Computed values

SevenNet-l3i5 (machine-learned potential) run on calcium ruthenium trioxide (CaRuO3) (space group R-3c, No. 167) finished: average volume per atom = 11.9 Å3/atom; vs observed: CaRuO3 (Pnma): volume 11.29 Å³/atom (diffraction)
SevenNet-0 (machine-learned potential) run on Mo2Co3Si4 (space group Imm2, No. 44) finished: enthalpy of formation = -0.35 eV atom⁻¹
HSE06 run on PdNb2S2Se4 (space group C2/m, No. 12), 2D sheet, 1-layer slab (remark: doubtful: it includes the strain energy of another functional's geometry) finished: enthalpy of formation = -0.88 eV atom⁻¹
r²SCAN+D3(BJ)-ATM run on calcium metatantalate (CaTa2O6) (space group C2/m, No. 12), (010) facet, 5.7 Å thick layer finished: theoretical bandgap = 4.27 eV; vs observed: bulk CaTa2O6 (phase not stated): band gap 4.0 eV